First-principles data

GGA-PBE run on hcp Os, +3% biaxial strain in the (11-20) plane finished: mean density of states in a window of roughly ±0.2 eV centred on EF = 0.668 states/eV per atom, avg. Fermi velocity vF = 7.255 10⁵ m/s, total energy per atom referenced to zero strain = 65.02 meV/atom, average in-plane stress (tensile positive) = 22.96 GPa
TPSS run on ZnSe in Fm-3m finished: mean density of states in a window of roughly ±0.2 eV centred on EF = 0.233 states/eV per atom, avg. Fermi velocity vF = 4.751 10⁵ m/s
TPSS run on Se in C2/m, at 0.5 GPa (remark: doubtful) finished: mean density of states in a window of roughly ±0.2 eV centred on EF = 0.144 states/eV per atom
LDA run on PtSiCSn in P3m1, at 3 GPa finished: mean density of states in a window of roughly ±0.2 eV centred on EF = 0.373 states/eV per atom
r²SCAN run on Sn2NiCu2Ag3 in Amm2 finished: mean density of states in a window of roughly ±0.2 eV centred on EF = 0.391 states/eV per atom
optB88-vdW run on CuIn2Cl3 in P-3m1, on the lattice of Li2CuCl3 finished: mean density of states in a window of roughly ±0.2 eV centred on EF = 0.057 states/eV per atom
r²SCAN run on VS2 in P-3m1 finished: mean density of states in a window of roughly ±0.2 eV centred on EF = 0.675 states/eV per atom, avg. Fermi velocity vF = 3.426 10⁵ m/s
r²SCAN run on Ga2NP in R3m, at 6 GPa finished: mean density of states in a window of roughly ±0.2 eV centred on EF = 0.057 states/eV per atom
AM05 run on cubic YH3, +2.4% biaxial strain in the (001) plane finished: mean density of states in a window of roughly ±0.2 eV centred on EF = 0.081 states/eV per atom, total energy per atom referenced to zero strain = 0.762 meV/atom, average in-plane stress (tensile positive) = 1.402 GPa
GGA-PBEsol run on V2NbN3 in P-6, +2.25% biaxial strain in the (0001) plane, other dimensions held finished: mean density of states in a window of roughly ±0.2 eV centred on EF = 0.278 states/eV per atom, total energy per atom referenced to zero strain = 22.03 meV/atom, average in-plane stress (tensile positive) = 15.46 GPa
r²SCAN run on Pd2Ba in Fd-3m, on the lattice of CaPd2 finished: mean density of states in a window of roughly ±0.2 eV centred on EF = 0.113 states/eV per atom
GGA-PBE run on WC-type NbN finished: mean density of states in a window of roughly ±0.2 eV centred on EF = 0.114 states/eV per atom, arithmetic mean of the Voigt and Reuss shear moduli = 214.1 GPa, Young's modulus (Voigt–Reuss–Hill average) = 523.3 GPa, relative total energy (I41md phase taken as zero) = -29.00 meV/atom, ν_VRH = 0.222, polycrystalline longitudinal elastic wave velocity vl = 8.592 km/s [experiment: NbN (hexagonal epsilon-NbN, P63/mmc): shear modulus 200.5 GPa (ceramic, 300 K, ultrasonic interferometry), Poisson's ratio 0.272 (ceramic, 300 K, ultrasonic interferometry), longitudinal speed of sound 8.77 km/s (ceramic, 300 K, ultrasonic interferometry); NbN (hexagonal): Young's modulus 480 GPa]
GGA-PBE run on FeCrBAs in Pmn21 finished: mean density of states in a window of roughly ±0.2 eV centred on EF = 0.818 states/eV per atom, DOS spin polarization near EF = -28.54 %, largest on-site spin moment = 1.231 μ_B
GGA-PBEsol run on Co2PdNbSi4 in Pm, at 8 GPa finished: mean density of states in a window of roughly ±0.2 eV centred on EF = 0.450 states/eV per atom
r²SCAN run on ordered TiSi0.5Ge0.5 in Pmma, +2% biaxial strain in the (010) plane, other dimensions held finished: mean density of states in a window of roughly ±0.2 eV centred on EF = 0.399 states/eV per atom, total energy per atom referenced to zero strain = 11.63 meV/atom, average in-plane stress (tensile positive) = 5.288 GPa
GGA-PBEsol run on ZrTe2, 2D sheet, +3% biaxial strain in its plane (remark: doubtful) finished: mean density of states in a window of roughly ±0.2 eV centred on EF = 0.240 states/eV per atom
PBE+D3(BJ) run on ordered Ga2S1.5Te1.5 in C2/m, at 3 GPa finished: mean density of states in a window of roughly ±0.2 eV centred on EF = 0.235 states/eV per atom
RPBE run on PtCoSi in Pm finished: mean density of states in a window of roughly ±0.2 eV centred on EF = 0.712 states/eV per atom, DOS spin polarization near EF = -60.43 %, largest on-site spin moment = 1.438 μ_B
GGA-PBEsol run on RuAl2Co in Fm-3m, at 15 GPa finished: mean density of states in a window of roughly ±0.2 eV centred on EF = 0.462 states/eV per atom, avg. Fermi velocity vF = 5.072 10⁵ m/s
GGA-PBEsol run on SnPdNiAu in P3m1 (remark: doubtful) finished: mean density of states in a window of roughly ±0.2 eV centred on EF = 0.589 states/eV per atom
r²SCAN run on ordered NiSi0.25Ge0.75 in Cm, -2.4% uniaxial strain along [100], other dimensions held finished: mean density of states in a window of roughly ±0.2 eV centred on EF = 0.341 states/eV per atom
r²SCAN run on Mn2As in P4/nmm, spins ferromagnetic finished: mean density of states in a window of roughly ±0.2 eV centred on EF = 0.646 states/eV per atom, DOS spin polarization near EF = -14.99 %, largest on-site spin moment = 3.382 μ_B [experiment: Mn2As (P4/nmm): ordered moment 3.7 μB (for Mn, site I, neutron diffraction)]
revTPSS run on PbNiCu2S4 in I-4, +1.6% uniaxial strain along [001], other dimensions held finished: mean density of states in a window of roughly ±0.2 eV centred on EF = 0.673 states/eV per atom
PBE+D3(BJ) run on BiInAg in Imm2, -2% uniaxial strain along [010] finished: mean density of states in a window of roughly ±0.2 eV centred on EF = 0.441 states/eV per atom, avg. Fermi velocity vF = 9.189 10⁵ m/s, uniaxial normal stress (compression negative) = -0.653 GPa